When SbI3 [#148] is calculated with GGA-PBE, the volume is 49.3 Å³/atom. When it is measured, the volume is 42.20 Å³/atom (diffraction).

When Sc3FeC4 [#71] is calculated with GGA-PBE, the volume is 11.2 Å³/atom. Measurements on Sc3FeC4 (Immm) find a volume of 11.16 Å³/atom (293 K, diffraction).